Experiment gives Co (cubic close-packed (fcc), nanocrystalline, Fm-3m) an ordered moment of 1.8 μB (film, 21.6 nm, for Co, 300 K, SQUID magnetometry). Within WC, cobalt metal (Fm-3m) is found to have a density of states within about 0.2 eV of the Fermi energy of 1.134 states/eV per atom, an average vF of 3.775 10⁵ m/s, a DOS spin polarization near EF of -73.67 % and a maximum local spin moment of 1.691 μ_B.
Fe5Ga (P4/mmm) (on the lattice of Fe5Si) was studied in r²SCAN+rVV10, where its total magnetic moment per atom equals 2.07 Bohr magnetons per atom.